First-principles data

compound & space group & system & experimental value & method & remark & result \\
\hline
Zr2CN & R-3m & dilute Sn solute & - & DFT-r2SCAN & - & enthalpy of solution of Sn 3.78 eV; Sn solution enthalpy at saturation 3.78 eV; misfit volume of Sn 0.9 Å3 \\
orthorhombic Ce₂Ni₂Zn & Immm, orthorhombic & - & - & DFT-r2SCAN & - & V/N 18.6 Å³ per atom \\
stannite-type CZTSe & - & - & volume = 22.93 Å³/atom (diffraction) & r²SCAN+rVV10 & - & V/N 22.8 Å³ per atom \\
orthorhombic Dy₂Cu₂Sn & Cmmm, orthorhombic & - & - & DFT-r2SCAN & - & enthalpy of formation -0.53 eV atom⁻¹ \\
triclinic Sr₅Al₁₀Si₁₄O₄₈ & P1, triclinic & - & - & DFT-HSE06 & - & V/N 13.7 Å³ per atom \\
cubic ordered Mg₀.₂₅Hg₀.₇₅S & P4̄3m, cubic & - & - & DFT-HSE06 & - & computed lowest direct bandgap 1.37 eV \\
Sr2ZnTeO6 & C2/m & - & - & DFT-HSE06 & - & Nv*K* (electrons, HSE06) 1; minimum eigenvalue of the electron effective mass tensor at the HSE06 level 0.33 mₑ; HSE06 electron effective mass along the heaviest direction 0.38 mₑ; assured Nv*K* for electrons (HSE06) 1; assured HSE06 electron DOS effective mass 0.35 mₑ; smallest vertical energy difference, up to 5 eV, between the electron band and the next band near the conduction band edge in HSE06 3.94 eV \\
Cu2SiTe3 & Cc & - & - & the study of doping limits (r²SCAN, against HSE06's band edges) & - & n-type doping limit (E_CBM − EF) 0.514 eV; p-type Fermi-level pinning energy above the valence-band maximum -0.70 eV \\
MgZn2O3 & Cmc21 & - & - & r²SCAN+rVV10 & - & V/N 11.7 Å³ per atom \\
(110) tetragonal ZnAl₂GeN₄ surface & I4̄2m, tetragonal & - & - & DFT-r2SCAN & - & EA (semi-local DFT) 2.97 eV; semilocal IP 6.36 eV \\
(102) monoclinic YTa₃O₉ surface & P2₁/m, monoclinic & - & - & DFT-r2SCAN & - & specific surface energy 1.07 J/m2 \\
tetragonal Cu₆TaVS₈ & P4̄m2, tetragonal & - & - & DFT-HSE06 & - & enthalpy of formation -0.74 eV atom⁻¹ \\
tetragonal Y₂MgGe₂ & P4/mbm, tetragonal & - & - & DFT-r2SCAN & - & mean formation energy of a set of vacancies 2.00 eV \\
alpha-lithium aluminum oxide & - & - & - & r²SCAN+rVV10 & - & K0 159 GPa \\
(013) orthorhombic Zr₂Co₂Zn surface & Immm, orthorhombic & - & - & DFT-r2SCAN & - & specific surface energy 2.01 J/m2 \\
tetragonal FeIrO₄ & I4₁md, tetragonal & - & - & r²SCAN+rVV10 & - & elongation ratio of the Wulff shape 1.11; flatness of the equilibrium crystal shape 1; fraction of the Wulff shape covered by the predominant {hkl} family 33 %; mean surface energy of the equilibrium morphology 1.64 J/m2; formation energy of a 5 nm nanoparticle -1.089 eV atom⁻¹; particle sphericity from the Wulff construction 0.948 \\
monoclinic Y₅Os₂O₁₂ & C2/m, monoclinic & - & - & DFT-r2SCAN & - & V/N 13.1 Å³ per atom \\
(010) orthorhombic Sc₂Ni₂Pb surface & Cmmm, orthorhombic & - & - & RPBE & on the Sc side of (010), nearest to Sc & RPBE energy barrier for dissociative chemisorption of H₂(g) 0.01 eV; H₂ dissociation TS energy (RPBE) 0.01 eV \\
trigonal Ba₅Ta₄O₁₅ & P3̄m1, trigonal & - & volume = 14.29 Å³/atom (298 K, diffraction) & DFT-r2SCAN & - & V/N 14.4 Å³ per atom \\
tetragonal ordered AgIn₀.₅Ga₀.₅S₂ & I4̄, tetragonal & - & - & r²SCAN+rVV10 & - & enthalpy of formation -0.59 eV atom⁻¹ \\
(202̄1) hexagonal ZrRuSi surface & P6̄2m, hexagonal & - & - & DFT-r2SCAN & - & specific surface energy 2.22 J/m2 \\
orthorhombic BaSc₂S₄ & Pnma, orthorhombic & - & - & DFT-r2SCAN & - & ρ 3.69 g cm⁻³; E_hull (compound itself excluded from the hull) -20 meV atom⁻¹; cohesive energy per atom 5.44 eV atom⁻¹ \\
cubic La₄CoIn & F4̄3m, cubic & - & - & DFT (LDA) & - & V/N 26.6 Å³ per atom \\
orthorhombic Hf₃V₂Ga₆ & Pmmn, orthorhombic & - & - & DFT-r2SCAN & - & enthalpy of formation -0.49 eV atom⁻¹ \\
(113) tetragonal Pt₅ZnAs surface & P4/mmm, tetragonal & - & - & r²SCAN+rVV10 & - & specific surface energy 1.78 J/m2 \\
(131) orthorhombic MoZn₅ surface & Cmmm, orthorhombic & - & - & DFT-r2SCAN & - & work function φ 4.53 eV \\
(112̄0) rhombohedral BaCu₄As₂ surface & R3̄m, rhombohedral & - & - & DFT-r2SCAN & - & work function φ 3.50 eV \\
orthorhombic Mn₅Ir & Cmmm, orthorhombic & - & - & DFT-r2SCAN & - & V/N 14.1 Å³ per atom \\
Ruddlesden-Popper Ba2ZrO4 & I4/mmm & interstitial H & - & derived from the study of a defect (r²SCAN, against HSE06's band edges), and from the study of self-trapping (r²SCAN, with the carrier's self-interaction removed) & - & energy change on substituting a proton for a hole -1.23 eV \\
alpha-boron trioxide & - & - & - & DFT-HSE06 & - & computed lowest direct bandgap 8.71 eV \\
Sr20Au7GaO32 & I-42m & - & - & r²SCANh & - & V/N 14.9 Å³ per atom \\
(104) tetragonal Ni₄Zn₃Si surface & P4/mmm, tetragonal & - & - & DFT-r2SCAN & on (104), with the saddle 0.33 eV below the gas & activation barrier Ea for dissociative adsorption of H₂(g) calculated with the r2SCAN functional 0 eV \\